Calculated properties

HSE06 run on Fe3AlInSi3 (space group P-1), -1% (001) biaxial strain finished: lattice constant a = 4.521 Å, lattice constant b = 6.348 Å, lattice constant c = 7.646 Å, density = 6.586 g/cm³, mean distance to the nearest neighbour = 2.296 Å, shortest distance from Fe to its first shell of neighbours = 2.204 Å
r²SCAN+rVV10 run on CdGe2Br6 (space group C2/m) (remark: doubtful: two programs disagree under rev-vdW-DF2) finished: lattice constant a = 17.13 Å
HSE06 run on Pb7SnS6Se2 (space group C2/m) finished: lattice constant a = 14.07 Å, lattice constant b = 4.239 Å, lattice constant c = 14.70 Å, density = 7.382 g/cm³, mean distance to the nearest neighbour = 2.966 Å, β of the conventional cell = 100.1 °
rev-vdW-DF2 run on MnV2S6 (space group C2/m) finished: lattice constant a = 14.87 Å, lattice constant b = 3.148 Å, lattice constant c = 6.936 Å, density = 3.832 g/cm³, mean distance to the nearest neighbour = 2.280 Å, β of the conventional cell = 111.3 °
HSE06 run on tetragonal CaTiO3 perovskite finished: lattice constant a = 5.362 Å, lattice constant c = 7.754 Å, density = 4.050 g/cm³, mean distance to the nearest neighbour = 2.039 Å, shortest distance from Ca to its first shell of neighbours = 2.435 Å, longest distance from Ca to its first shell of neighbours = 2.681 Å; vs experiment: a = 5.498, c = 7.783 Å (tetragonal, high-temperature phase, between 1498 and 1634 K); CaTiO3 (orthorhombic, Pnma): density = 4.1 g/cm³
r²SCAN+D3(BJ) run on C2H8ClN5O (space group P-1), -1.5% strain applied along the [001] axis finished: lattice constant a = 6.122 Å, lattice constant b = 6.167 Å, lattice constant c = 8.610 Å, density = 1.609 g/cm³, mean distance to the nearest neighbour = 1.139 Å, shortest distance from N to its first shell of neighbours = 1.018 Å
r2SCAN run on Ti3V2N4 (space group C2/m) finished: lattice constant a = 9.761 Å, lattice constant b = 2.948 Å, lattice constant c = 7.378 Å, density = 5.581 g/cm³, mean distance to the nearest neighbour = 2.026 Å, β of the conventional cell = 122.3 °
HSE06 run on 8H-ZnS (space group P6_3mc) finished: lattice constant a = 3.833 Å, lattice constant c = 25.07 Å, density = 4.058 g/cm³, mean distance to the nearest neighbour = 2.348 Å, shortest distance from Zn to its first shell of neighbours = 2.347 Å, longest distance from Zn to its first shell of neighbours = 2.352 Å; vs experiment: a = 3.82, c = 24.96 Å (8H); ZnS (phase not stated): density = 4.1 g/cm³ (Ag-activated, small amount)
r2SCAN run on Pb3MgHg2Te6 (space group Cmmm) finished: lattice constant a = 6.373 Å, lattice constant b = 18.61 Å, lattice constant c = 6.373 Å, density = 7.963 g/cm³, mean distance to the nearest neighbour = 3.043 Å, shortest distance from Te to its first shell of neighbours = 2.887 Å
r2SCAN run on Hf6PtAl2 (space group P-62m) finished: lattice constant a = 7.902 Å, lattice constant c = 3.335 Å, density = 12.15 g/cm³, mean distance to the nearest neighbour = 2.825 Å; vs experiment: a = 7.905, c = 3.344 Å (polycrystal, X-ray powder diffraction)
r2SCAN run on Ag2In2GaSn3 (space group C222), +1% (100) biaxial strain (remark: doubtful: the k-mesh, or the interpolation on it, may be too coarse) finished: lattice constant a = 6.102 Å, lattice constant b = 9.024 Å, lattice constant c = 6.825 Å, mean distance to the nearest neighbour = 3.052 Å, shortest distance from Ga to its first shell of neighbours = 3.051 Å, longest distance from Ga to its first shell of neighbours = 3.412 Å
r2SCAN run on TiCu3Al8 (space group C222) finished: lattice constant a = 5.030 Å, lattice constant b = 8.920 Å, lattice constant c = 8.285 Å, density = 4.059 g/cm³, mean distance to the nearest neighbour = 2.547 Å, shortest distance from Ti to its first shell of neighbours = 2.515 Å
r2SCAN run on LaTiNi2Ge2 (space group P-3m1), +1% (0001) biaxial strain finished: lattice constant a = 4.150 Å, lattice constant c = 7.054 Å, density = 7.094 g/cm³, mean distance to the nearest neighbour = 2.582 Å, shortest distance from Ge to its first shell of neighbours = 2.422 Å, longest distance from Ge to its first shell of neighbours = 2.798 Å
HSE06 run on SrZrN2 (space group I-42d), at 4.5 gigapascals finished: lattice constant a = 5.815 Å, lattice constant c = 7.945 Å, density = 5.115 g/cm³, mean distance to the nearest neighbour = 2.181 Å, shortest distance from Sr to its first shell of neighbours = 2.547 Å, longest distance from Sr to its first shell of neighbours = 2.547 Å
r²SCAN+D3(BJ) run on C6H14N4O4Te2 (space group P-1), at 2 gigapascals finished: lattice constant a = 5.630 Å, lattice constant b = 7.213 Å, lattice constant c = 8.527 Å, density = 2.569 g/cm³, mean distance to the nearest neighbour = 1.172 Å, shortest distance from O to its first shell of neighbours = 1.213 Å
r2SCAN run on NbRu4Al3 (space group Cmmm), -0.8% (100) biaxial strain finished: lattice constant a = 6.065 Å, lattice constant b = 11.96 Å, lattice constant c = 3.035 Å, density = 8.718 g/cm³, mean distance to the nearest neighbour = 2.607 Å, shortest distance from Nb to its first shell of neighbours = 2.650 Å
HSE06 run on thoreaulite (Ta2SnO6), -3% (010) biaxial strain finished: lattice constant a = 16.76 Å, lattice constant b = 4.988 Å, lattice constant c = 5.399 Å, density = 8.489 g/cm³, mean distance to the nearest neighbour = 1.925 Å, shortest distance from O to its first shell of neighbours = 1.862 Å
r2SCAN run on Nb2WSi3C6 (space group P3m1), +1% strain applied along the [1-100] axis finished: lattice constant a = 3.207 Å, lattice constant c = 16.36 Å, density = 6.034 g/cm³, mean distance to the nearest neighbour = 1.953 Å, shortest distance from Si to its first shell of neighbours = 1.904 Å, longest distance from Si to its first shell of neighbours = 1.944 Å
PBEsol run on TiMnFePt (space group Pmmm), -2.4% strain applied along the [001] axis finished: lattice constant a = 3.504 Å, lattice constant b = 3.877 Å, lattice constant c = 3.879 Å, density = 11.14 g/cm³, mean distance to the nearest neighbour = 2.613 Å, shortest distance from Fe to its first shell of neighbours = 2.613 Å
r2SCAN run on Mn3NP (space group Cmcm), FM ordering finished: lattice constant a = 3.037 Å, lattice constant b = 9.747 Å, lattice constant c = 7.374 Å, density = 6.383 g/cm³, mean distance to the nearest neighbour = 2.068 Å
r2SCAN run on AgCu2Cl4 (space group P-42m), at 1 GPa finished: lattice constant a = 5.170 Å, lattice constant c = 5.902 Å, density = 3.966 g/cm³, mean distance to the nearest neighbour = 2.308 Å, shortest distance from Cl to its first shell of neighbours = 2.272 Å, longest distance from Cl to its first shell of neighbours = 2.527 Å
HSE06 run on Li2MgSnTe4 (space group I-4) finished: lattice constant a = 6.482 Å, lattice constant c = 12.51 Å, density = 4.215 g/cm³, mean distance to the nearest neighbour = 2.758 Å
PBEsol run on CeCoNiAs2 (space group P4/nmm) finished: lattice constant a = 4.128 Å, lattice constant c = 9.189 Å, density = 8.643 g/cm³, mean distance to the nearest neighbour = 2.485 Å
HSE06+D3 run on C7H5P (space group Pc), at 0.5 GPa finished: lattice constant a = 3.902 Å, lattice constant b = 5.701 Å, lattice constant c = 13.79 Å, density = 1.305 g/cm³, mean distance to the nearest neighbour = 1.163 Å, shortest distance from C to its first shell of neighbours = 1.067 Å
r2SCAN run on cubic ZnO2 finished: lattice constant a = 4.882 Å, density = 5.558 g/cm³, mean distance to the nearest neighbour = 1.695 Å, shortest distance from Zn to another atom = 2.101 Å; vs experiment: a = 4.871 Å (cubic, X-ray diffraction), density = 5.5 g/cm³ (298 K)
r2SCAN run on AgAlO2 (space group Pna21), -1% biaxial strain in the (001) plane finished: lattice constant a = 5.338 Å, lattice constant b = 6.899 Å, lattice constant c = 5.476 Å, density = 5.496 g/cm³, mean distance to the nearest neighbour = 1.900 Å, shortest distance from O to its first shell of neighbours = 1.753 Å; vs experiment: AgAlO2 (Pna21): a = 5.431, b = 6.98, c = 5.375 Å (diffraction, on the paper's own axes)
r2SCAN run on Ba5Mg (space group C2/m) finished: lattice constant a = 15.36 Å, lattice constant b = 4.496 Å, lattice constant c = 10.96 Å, density = 3.397 g/cm³, mean distance to the nearest neighbour = 3.859 Å, β of the conventional cell = 113.2 °
r2SCAN run on NiAu3In (space group I4mm) finished: lattice constant a = 3.130 Å, lattice constant c = 17.26 Å, density = 15.02 g/cm³, mean distance to the nearest neighbour = 2.753 Å, shortest distance from Au to its first shell of neighbours = 2.637 Å, longest distance from Au to its first shell of neighbours = 3.300 Å
HSE06+D3 run on SiH8 (space group I-4m2), at 1 GPa finished: lattice constant a = 5.046 Å, lattice constant c = 7.000 Å, density = 0.673 g/cm³, mean distance to the nearest neighbour = 1.153 Å, shortest distance from Si to its first shell of neighbours = 1.480 Å, longest distance from Si to its first shell of neighbours = 1.480 Å
r2SCAN run on Sr4Ru2CoNiSi4 (space group Fmm2) finished: lattice constant a = 8.071 Å, lattice constant b = 8.074 Å, lattice constant c = 17.79 Å, density = 4.485 g/cm³, mean distance to the nearest neighbour = 2.604 Å
r2SCAN run on La4FeAg2 (space group C2/m), at 6 gigapascals finished: lattice constant a = 10.99 Å, lattice constant b = 5.139 Å, lattice constant c = 6.309 Å, density = 8.150 g/cm³, mean distance to the nearest neighbour = 2.640 Å, mean distance from the Fe site to its 8 nearest neighbours = 2.751 Å
HSE06+D3 run on 3R-WS2 (space group R3m), +1.5% strain applied along the [1-100] axis finished: lattice constant a = 3.177 Å, lattice constant c = 18.85 Å, density = 7.562 g/cm³, mean distance to the nearest neighbour = 2.391 Å, shortest distance from S to its first shell of neighbours = 2.391 Å, longest distance from S to its first shell of neighbours = 2.404 Å; vs experiment: unstrained WS2 (3R, R3m): density = 7.73 g/cm³; unstrained WS2 (rhombohedral, R3m): a = 3.162, c = 18.5 Å